Computed values

## Ga3B4N6As [R3m]
PET-MAD-S 1.6 (machine-learned potential) results
remark: without LO-TO splitting
highest optical phonon frequency at Γ: 1218 cm-1

## ordered Si0.5Ge0.5 [P-6m2], -0.75% biaxial strain in the (10-10) plane
Tersoff (force field) results
remark: without LO-TO splitting
highest optical phonon frequency at Γ: 513 cm-1
observed: Si0.5Ge0.5 (diamond-type random alloy, Fd-3m): highest zone-centre phonon = 490 cm⁻¹ (film, 300 K, Raman scattering)

## TiPtAg2 [P21/m]
PBEsol results
remark: without LO-TO splitting
highest optical phonon frequency at Γ: 243 cm-1

## C5Cl2BrI2N [P21/c]
HSE06+D3(BJ) results
remark: without LO-TO splitting
highest optical phonon frequency at Γ: 1554 cm-1